Simulation summary

crystal; space group; case; functional; remark; result; experiment
B2 CoFe; -; (111) biaxial strain, ε = -3%; LDA; -; V/N 10.2 Å3/atom; unstrained CoFe (Pm-3m): volume = 11.66 Å³/atom (diffraction)
CdHgTe2; P-4m2; 1 + 1 superlattice; r²SCAN; doubtful; phonon thermal conductivity along the c-axis at 300 K 1.198 W/m-K; -
RhIn2; #225; -; PBEsol; -; "Poisson's ratio νH in the Hill approximation 0.367; polycrystalline longitudinal sound velocity 4.114 km/s; polycrystalline shear wave velocity 1.884 km/s; Debye temperature (elastic) 230.2 K"; -
Cs2MgI2Cl2; #139; ε_[100] = -0.75%, uniaxial; PET-MAD-S 1.6 (machine-learned potential); -; V/N 37.1 Å3/atom; -